DFT results

With LDA, we obtain for ordered Mg₀.₅Zn₀.₅O (space group P3m1) a theoretical widest gap near the Fermi level of 1.800 eV and a theoretical gap between filled and empty levels of 1.800 eV. As measured, Mg0.5Zn0.5O (alloy) has a band gap of 4.5 eV (film). With PBEsol, we obtain for the neutral hydrogen interstitial in SnHfGe₂O₈ (space group C2) (periodic cell with 24 atoms) (remark: doubtful: it relaxed to a cell whose proportions differ from the given one's by over 8%) a theoretical widest gap near the Fermi level of 2.253 eV and a theoretical gap between filled and empty levels of 0.000 eV. Calculations on WMoS2Se2 (space group P-6m2) with HSEsol yield a theoretical widest gap near the Fermi level of 1.358 eV and a theoretical gap between filled and empty levels of 1.358 eV. In the lab, WMoS2Se2 (alloy, P63/mmc) shows an optical gap of 1.74 eV (nanostructure, UV-Vis absorbance). With HSE03, we obtain for a neutral missing aluminum atom (site 1 of 5) in Al₅InN₆ (space group Cm) (periodic cell with 36 atoms) a theoretical widest gap near the Fermi level of 1.797 eV, a theoretical gap between filled and empty levels of 0.548 eV, a net spin moment of the cell of 3 μB and a largest spin moment on one atom of 0.490 μB. With PBE, we obtain for Ga₃As₂Sb (space group Cm) a theoretical widest gap near the Fermi level of 0.220 eV. Calculations on a sheet of Al₂MgH₈ with PBE yield a theoretical widest gap near the Fermi level of 4.662 eV and a theoretical gap between filled and empty levels of 4.662 eV. With PBEsol+U, we obtain for a nickel atom occupying a gold lattice site in AuLiF₆ (space group R3̄) (1/4 substitution) a theoretical widest gap near the Fermi level of 1.490 eV and a theoretical gap between filled and empty levels of 0.000 eV. With PBE, we obtain for zinc-blende AlP (space group F-43m) a theoretical widest gap near the Fermi level of 1.628 eV and a theoretical gap between filled and empty levels of 1.628 eV. Experimentally, it has a band gap of 2.45 eV (zincblende, 298 K, indirect). Calculations on a neutral H interstitial in wurtzite AlN (space group P63mc) (48-atom cell) with PBEsol yield a theoretical widest gap near the Fermi level of 2.221 eV and a theoretical gap between filled and empty levels of 0.908 eV. When undoped AlN (wurtzite, P63mc) is measured, the band gap is 6.0 eV (300 K). Calculations on AlIn₅N₆ (space group R3) with LDA yield a theoretical widest gap near the Fermi level of 0.403 eV and a theoretical gap between filled and empty levels of 0.403 eV. With HSE06, we obtain for the neutral hydrogen interstitial in RbCs₅Cl₆ (space group P3̄m1) (periodic cell with 36 atoms) a theoretical widest gap near the Fermi level of 4.393 eV, a theoretical gap between filled and empty levels of 4.393 eV, a net spin moment of the cell of 1 μB and a largest spin moment on one atom of 0.819 μB. With LDA, we obtain for MoWSe₂Te₂ (space group P6̄m2) (ε_biaxial = +1.2%, strain plane (0001)) a theoretical widest gap near the Fermi level of 0.663 eV and a theoretical gap between filled and empty levels of 0.663 eV. With LDA, we obtain for BiNa₃Se₄ (space group I4̄3m) a theoretical widest gap near the Fermi level of 1.418 eV and a theoretical gap between filled and empty levels of 0.000 eV. With HSE06@PBE, we obtain for the neutral oxygen interstitial in K₃ClI₂ (space group C2/m) (biaxially strained by +2.4% in the (112̄0) plane (ordered-cell indices), supercell of 24 atoms) a theoretical widest gap near the Fermi level of 3.669 eV and a theoretical gap between filled and empty levels of 3.669 eV. Calculations on AlGaIn₂O₆ (space group P6̄m2) with PBE+D4 yield a theoretical widest gap near the Fermi level of 1.922 eV and a theoretical gap between filled and empty levels of 1.922 eV. With r2SCAN, we obtain for a neutral O vacancy (site 3 of 4) in Sn2GeSiO8 (space group Cmm2) (24-atom cell) a theoretical widest gap near the Fermi level of 1.930 eV and a theoretical gap between filled and empty levels of 1.930 eV. Calculations on Mo2S3Se (space group P3m1) with rev-vdW-DF2 yield a theoretical widest gap near the Fermi level of 0.686 eV and a theoretical gap between filled and empty levels of 0.686 eV. In experiments on Mo2S3Se (alloy, P63/mmc), the optical gap is 1.79 eV (1 layer, photoluminescence). With LDA, we obtain for a neutral missing oxygen atom (site 1 of 2) in Al₃ScO₆ (space group R3) (periodic cell with 40 atoms) a theoretical widest gap near the Fermi level of 2.465 eV and a theoretical gap between filled and empty levels of 2.465 eV. With PBEsol, we obtain for a germanium atom occupying an aluminum lattice site (next to 3 As and 1 P) in ordered AlP₀.₅As₀.₅ (space group R3m) (biaxially strained by -1% in the (0001) plane ({111} in cubic notation), substituted fraction 1/14) a theoretical widest gap near the Fermi level of 1.176 eV and a theoretical gap between filled and empty levels of 0.000 eV. Calculations on a neutral native selenium interstitial in ordered AlSe₀.₅S₀.₅ (space group P6̄m2) (periodic cell with 32 atoms) with HSE06 yield a theoretical widest gap near the Fermi level of 1.757 eV and a theoretical gap between filled and empty levels of 1.757 eV. With HSE06, we obtain for CeO₂ (space group I4/mmm) (ε_biaxial = +1.6%, strain plane (001)) a theoretical widest gap near the Fermi level of 3.274 eV and a theoretical gap between filled and empty levels of 3.274 eV. In experiments on unstrained CeO2 (Fm-3m), the band gap is 3.19 eV. With PBE, we obtain for ordered Mg₀.₇₅Zn₀.₂₅O (space group Cmmm) a theoretical widest gap near the Fermi level of 3.394 eV and a theoretical gap between filled and empty levels of 3.394 eV. Calculations on a neutral missing sulfur atom (site 2 of 4) in InTlP₂S₇ (space group C2) (periodic cell with 33 atoms) with HSE03 (remark: doubtful: the step to a band edge, which was taken from another method's bands, may not hold here) yield a theoretical widest gap near the Fermi level of 2.387 eV and a theoretical gap between filled and empty levels of 2.387 eV. With PBE0, we obtain for a germanium atom occupying an aluminum lattice site (site 1 of 3) in Al₂O₃ (space group R3̄) (with 25% germanium) (remark: doubtful) a theoretical widest gap near the Fermi level of 3.024 eV. When undoped Al2O3 (phase not stated) is measured, the band gap is 9.0 eV (approximate). With LDA, we obtain for InScY₂N₄ (space group R3m) a theoretical widest gap near the Fermi level of 0.735 eV and a theoretical gap between filled and empty levels of 0.735 eV. Calculations on Sb substituting for S in KFeS2 (space group C2/c) (1 in 16) with PBE0 yield a theoretical widest gap near the Fermi level of 1.767 eV, a theoretical gap between filled and empty levels of 1.767 eV and a largest spin moment on one atom of 3.554 μB. As measured, undoped KFeS2 (C2/c) has a band gap of 0.35 eV. Calculations on a neutral O interstitial in stishovite (SiO2) (space group P42/mnm) (24-atom cell) with PBE0@PBE yield a theoretical widest gap near the Fermi level of 7.953 eV and a theoretical gap between filled and empty levels of 7.953 eV. Measurements on undoped SiO2 (P42/mnm) find an optical gap of 8.75 eV (single crystal, 290 K, optical absorption threshold). With r2SCAN, we obtain for an arsenic atom occupying an oxygen lattice site in a sheet of SnO (with 12.5% arsenic) a theoretical widest gap near the Fermi level of 1.451 eV and a theoretical gap between filled and empty levels of 0.000 eV. With HSE06@PBE, we obtain for a nitrogen atom occupying an oxygen lattice site (6-fold site) in NaRbH₂O₂ (space group Pm) (1/12 substitution) (remark: doubtful) a theoretical widest gap near the Fermi level of 2.922 eV. Calculations on P substituting for S (site 2 of 5) in MgCd2Zn2S5 (space group R3m) (1 in 20) with LDA (remark: doubtful: the moment doesn't fit the electron count, so bands are partly filled on this k-mesh) yield a theoretical widest gap near the Fermi level of 0.982 eV and a theoretical gap between filled and empty levels of 0.000 eV. With WC, we obtain for a neutral missing titanium atom (site 2 of 2) in ordered Hf₀.₂₅Ti₀.₇₅O₂ (space group C222) (periodic cell with 36 atoms) a theoretical widest gap near the Fermi level of 1.769 eV and a theoretical gap between filled and empty levels of 0.256 eV. Calculations on a nitrogen atom occupying an oxygen lattice site (3-fold site) in HfZr₂GeO₈ (space group I4̄) (1/16 substitution) with PBE yield a theoretical widest gap near the Fermi level of 2.625 eV and a theoretical gap between filled and empty levels of 1.109 eV.